DFT results

When a K2MnI5(100) slab [I4mm, tetragonal] (12.5 Å slab) is calculated with HISS, the calculated band gap is 0.74 eV. When La2RhAl4Ge2 [I4/mmm, tetragonal] is calculated with hybrid DFT (HSE06), the calculated band gap is 0.00 eV. We ran HSE12 on the (110) surface of β-TaNO [P21/c] (3.5 Å film) and found that its calculated band gap is 3.19 eV. Experiment gives bulk TaNO (P21/c) a band gap of 2.4 eV (powder, diffuse reflectance). When an InAl3P2Sb2(11-20) slab [R3m, rhombohedral] (10.5 Å slab) is calculated with DFT (r2SCAN), the calculated band gap is 1.02 eV. We ran DFT (LDA) on a thin (001)-oriented layer of Ta10Nb (~7 Å thick ({510} of the parent cubic lattice), outermost Ta replaced by W) and found that its calculated band gap is 0.00 eV. We ran HSE12s on an Ir3Co(100) slab [Imm2, orthorhombic] (5.4 Å slab) and found that its calculated band gap is 0.00 eV. When strontium dithionate [R3, rhombohedral] is calculated with N12-SX, the calculated band gap is 7.37 eV. We ran rev-vdW-DF2 on an elemental tantalum(0001) slab [P6_3/mmc, hexagonal] (13.7 Å slab) and found that its calculated band gap is 0.00 eV. When bulk Ta (Im-3m) is measured, the band gap is 0 eV (a metal, no gap).